CrIrSiV (F-43m), (110) surface, 8.2 Å thick | v2-sregTM (remark: doubtful) | magnetic moment per atom 0.25 μB per atom
B4Mn (Pnnm), (010) surface, 8.0 Å thick | mBEEF | magnetic moment per atom 0.23 μB per atom
EuFe2P2 (I4/mmm) | DFT (PBEsol) | magnetic moment per atom 1.36 μB per atom [experiment: net moment = 1.34 μB/atom (roughly, at 2 K, by magnetisation, on a polycrystal)]
Ca2MnO6Ta (P21/m) | HSE06 hybrid DFT | magnetic moment per atom 0.40 μB per atom
AgCu2Ni4 (Amm2) | r2SCAN meta-GGA | magnetic moment per atom 0.36 μB per atom
RhCoNiAl3 (P3m1) | OFR2 | magnetic moment per atom 0.20 μB per atom
L12 CrPt3 (Pm-3m) | DFT-LDA | magnetic moment per atom 0.66 μB per atom [experiment: net moment = 0.63 μB/atom (from the magnetisation, on an annealed alloy)]
GeLaTi (P4/nmm), (100) surface, 4.1 Å thick | HSE06 hybrid DFT | magnetic moment per atom 0.42 μB per atom
matlockite-type ClGdO | HSE03 | magnetic moment per atom 2.33 μB per atom
VSe2 (Cmcm) | rVV10 | magnetic moment per atom 0.31 μB per atom
NNi8 (Fm-3m), (111) surface, 4.1 Å thick | r2SCAN+rVV10 (remark: doubtful) | magnetic moment per atom 0.43 μB per atom
MnPt2Zr (I4/mmm), (100) surface, 8.0 Å thick | DFT (PBEsol) | magnetic moment per atom 0.84 μB per atom
TiMn2S6 (C2/m) | r2SCAN+rVV10 | magnetic moment per atom 0.67 μB per atom
MnRhZr2 (P4/mmm), (110) surface, 9.0 Å thick | DFT (PBEsol) | magnetic moment per atom 0.26 μB per atom
Fe2PtRe (C2/m) | r2SCAN meta-GGA (remark: not the ground state; doubtful) | magnetic moment per atom 0.91 μB per atom
Ba2CuGe2O7 (P-421m), (100) surface, 8.5 Å film | PBEsol+U | magnetic moment per atom 0.08 μB per atom